Simulation summary

Compound & Space group & Functional & Result & observed \\
\hline
YSnF$_7$ & Imm2 & r²SCAN & volumetric mass density 4.09 g/cm3; E$_{hull}$ (compound itself excluded from the hull) 99 meV atom⁻¹; crystal binding energy relative to isolated atoms 4.92 eV per atom & - \\
Co$_2$NiCu & R$\bar{3}$m & r²SCAN & cell volume per atom 10.8 Å³/atom & - \\
Ga-doped Si with a doping level of 10^16 cm⁻³ and a growth temperature of 1200 °C & - & VASP (PBEsol) & log10 hole carrier concentration (cm-3) 16.25 & - \\
AuPS$_4$ & I$\bar{4}$ & optB86b-vdW & cell volume per atom 21.5 Å³/atom & AuPS4 (P-1): volume 26.50 Å³/atom (diffraction) \\
Sr2Pt2H & Pmmn & r²SCAN & cell volume per atom 23.4 Å³/atom & - \\
ZnAl$_2$S$_4$ (zinc thioaluminate) & Pmm2 & r²SCAN & cell volume per atom 21.0 Å³/atom & ZnAl2S4 (Fd-3m): volume 17.88 Å³/atom (diffraction) \\
ZnMo$_2$S$_7$ & P$\bar{4}$2$_1$m & HSE06 & calculated bandgap 1.94 eV & - \\
PbSnF$_8$ & P4/mmm & r2SCAN+rVV10 & formation energy -2.36 eV per atom & - \\
LuPtTe & P4/nmm & r²SCAN & cell volume per atom 23.6 Å³/atom & - \\
Br|Ge4|Cl at −0.7% strain with 8.5×10¹² electrons per cm² & - & our DFT code (LDA, rigid bands) & bandgap Stark shift -22 meV; gate voltage V$_g$ -0.0227 V; gate-stack CET 1.86 nm & - \\
crystal of CuGaO$_2$ grown at anion share 0.54, copper share 1 and a temperature of 970 °C, with lithium doping of 10^15 per cm³ & - & VASP (PBEsol with hybrid band edges) & compensating charge density (log10 of the value in cm⁻³) 17.93 & - \\
Mg$_3$Ga$_8$TeO$_{18}$ & P3 & r²SCAN & net magnetization 0.00 μB/atom & - \\